DFT results

PET-OMAD-S (machine-learned potential) run on ordered Sn0.5Ge0.5 [P63mc] finished: mean atomic volume = 28.5 A^3/atom
r2SCAN run on rock-salt HfN [Fm-3m], +3% uniaxial strain along [001] finished: mean atomic volume = 11.8 A^3/atom; vs experimental value: unstrained HfN (Fm-3m): volume = 11.53 Å³/atom (diffraction)